First-principles data

Bi-I by PET-OMat-S (machine-learned potential) => V/N 36.7 Å3/atom; vs experiment: volume 34.99 Å³/atom (4 K, diffraction)
Sn3SiGe2C2 (P3m1) by PET-OMat-S (machine-learned potential) => V/N 20.6 Å3/atom
SnO2 (P-3m1), nanosheet, 1 layer thick by PBE+rVV10L => electron affinity 5.79 eV; vs experiment: SnO2 (P42/mnm): electron affinity 4.45 eV
Ga3AlP2As2 (P3m1), V_Ga⁰ defect (site 3 of 3), periodic cell with 32 atoms by DFT-PBEsol (remark: doubtful: the moment doesn't fit the electron count, so bands are partly filled on this k-mesh) => net μ_spin per cell 0.665 μB, largest local magnetic moment (spin contribution) 0.086 μB
ZrPtSi2 (Pmn21), (100) surface, 8.1 Å film by WC => calculated E_gap 0.00 eV
CoPtNi, slab cut parallel to the (001) plane, ~13 Å slab cut parallel to {0001} of the hexagonal parent structure, with Au occupying the outermost Pt sites by DFT-PBEsol => electronic density of states near the Fermi level (within about 0.2 eV) 1.311 states/eV per atom, spin polarization near the Fermi level -72.53 %, largest local magnetic moment (spin contribution) 1.846 μB
CsCl-type TiRu, Zr_Ti defect, substituted fraction x = 1/16 by DFT-r2SCAN (remark: doubtful) => ΔE_sub 0.57 eV
In2NAs (R3m), (11-20) facet, film thickness 5.8 Å by PW91 => surface formation energy 0.47 J/m²
Al6As2PSb3 (Cm) by SevenNet-l3i5 (machine-learned potential) => formation energy per atom -0.31 eV per atom
PtBi2 (I4/mmm), V_Bi⁰ defect, periodic cell with 27 atoms by DFT-PBEsol => average outward movement of the atoms coordinating the defect site 0.196 angstrom, displacement d_max of the most displaced host atom 0.457 angstrom
fluorite-type AuIn2, H_i⁰ defect, supercell of 24 atoms, under indium-rich conditions by DFT-PBEsol => ΔE_f 0.89 eV
SiSn (P3m1) by HSE06@PBE => calculated direct gap E_g,dir 1.050 eV
MoSn2 (P6222), (0001) facet, film thickness 9.8 Å by DFT-PBE => E_vac − E_F 4.30 eV
rutile IrO2, Al_Ir defect, substituted fraction x = 1/8 by DFT-PBE => electronic density of states near the Fermi level (within about 0.4 eV) 0.465 states/eV per atom
Al8As7Sb (Pm), Al_As⁰ defect (site 6 of 7), periodic cell with 32 atoms by HSE06+D3(BJ) (remark: doubtful: the moment doesn't fit the electron count, so bands are partly filled on this k-mesh) => calculated max. energy gap near E_F 0.936 eV, calculated highest occupied to lowest unoccupied eigenvalue gap 0.000 eV, net μ_spin per cell 0.999 μB, largest local magnetic moment (spin contribution) 0.083 μB
Ga3Bi3Al2O12 (R3) by DFT-PBE (remark: doubtful: the cell and its end members may not have kept one structure) => enthalpy of mixing ΔH_mix from the R3 end members Bi3AlO6 and Ga3AlO6 27.57 meV atom⁻¹
Ge3Si (P3m1), (11-20) facet, H-terminated 5.9 Å slab by PW91 (remark: doubtful: it includes the strain energy of another functional's geometry) => γ (relative to bulk and molecular H2) 0.280 J/m²
InGaSb2, slab cut parallel to the (11-20) plane, around 9 Å in thickness by DFT-PBE => electron affinity 3.80 eV
Li2Al2SiGe3O12 (P1) by DFT-PBE => V/N 10.8 Å3/atom
OsPtO4 (Cmmm), (010) facet, film thickness 6.4 Å by RPBE => electronic density of states near the Fermi level (within about 0.2 eV) 0.534 states/eV per atom
Al2SbAs (P-4m2) by rSCAN => enthalpy of mixing ΔH_mix from the F-43m end members AlAs and AlSb 39.81 meV atom⁻¹
Hf3ZrO8 (P1), V_O⁰ defect (site 1 of 8), pure-element reservoirs, 24-atom supercell by DFT-PBE => ΔE_f 6.09 eV
Li2GeO3 (Cmc21), (100) facet, film thickness 4.8 Å by DFT-PBEsol => calculated E_gap 3.72 eV; vs experiment: bulk Li2GeO3 (Cmc21): optical gap 6.0 eV
Y2Ga4ScAlN8 (P3m1) by DFT-PBE => hole conductivity effective mass (directional harmonic mean) 1.081 m₀
TaMo4 (I4/m), Ti_Ta defect, substituted fraction x = 1/5 by DFT (LDA) (remark: doubtful) => ΔE_sub -0.22 eV
CoC2N2S2 (C2/m), nanosheet, 1 layer thick by r2SCAN+rVV10 => net spin moment 0.14 μ_B/atom
Si4GeC3 (P-43m), Sn_Si defect, substituted fraction x = 1/16 by DFT-PBE (remark: doubtful) => electronic density of states near the Fermi level (within about 0.4 eV) 0.111 states/eV per atom
NiTeSe (P3m1), (11-20) facet, film thickness 9.3 Å by DFT-PBEsol => calculated E_gap 0.00 eV
Al2GaP3 (Cmc21) by GFN1-xTB (tight binding) => V/N 21.7 Å3/atom
Cs2AgInCl6 double perovskite, Ge_In defect, substituted fraction x = 1/4 by mBJ => largest local magnetic moment (spin contribution) 0.288 μB
Sb2S2BrI (Pmn21) by PET-OMat-S+D3(BJ) (machine-learned potential) => formation energy per atom -0.60 eV per atom
HfZr5N6 (C2/m), (010) surface, 4.8 Å film by DFT-PBEsol => E_vac − E_F 3.19 eV